DFT results

According to r2SCAN, NiNbSi [Pnma] has a G-modulus of 105 GPa and a Young's modulus E of 272 GPa. At the r2SCAN level, Ag₂SrSe₂ [P3̄m1] shows a compression modulus of 53 GPa. According to r2SCAN, Li8PtO6 [R-3] has a magnetic moment of 0.0 μB/atom. At the r2SCAN level, Al₂BaTe₄ [P4/nbm] shows a magnetic moment of 0.0 μB/atom. According to HSE06, Ga₂SiTe [I4̄2d] has a heat of formation of -0.2 eV/atom. According to r2SCAN, Ta₂SbO₆F [Imma] has a V/N of 14 Å3/atom. According to HSE06, ZnMg₂SeS₂ [Cmc2₁] has a computed E_gap of 3.8 eV. According to r2SCAN+rVV10, SrAlSi5O2N7 [P1] has a compression modulus of 147 GPa. According to r2SCAN+DMFT at 600 K with a fixed double counting, In₃Rh₄Mn [P4/mmm] has a proportion of states on the magnetic ions at the poorer edge of the DMFT band gap, defined as 0 if the gap is absent or set by a broad band of 0.00 %. According to derived from the RPA on formation and cohesion (on r2SCAN's orbitals), scheelite-type sodium perrhenate has a formation energy per oxygen atom in the random phase approximation of -2.82 eV. At the r2SCAN level, the (041) NiTi₂Zr surface [Cmcm] (spin-unpolarized) shows a surface energy γ of 2.1 J/m^2. According to DD-r2SCANH with spin-orbit coupling, In₂PbO₅ [Cmcm] has a minimum direct energy gap less the fundamental gap with the dielectric-dependent hybrid DD-r²SCANH of 0.17 eV. According to HSE06, HgP [C2/m] has a computed smallest direct gap of 1.41 eV. According to r2SCAN, palladium(II) selenide [P6₃/mmc] has a V/N of 18 Å3/atom. Experiment gives PdSe (P42/mbc) a volume of 19.50 Å³/atom (153 K, diffraction). According to HSE06, YGa3N4 [Cm] has a computed smallest direct gap of 2.81 eV. According to HSE06, Ga₄PbO₇ [Pmn2₁] has a computed E_gap of 4.5 eV.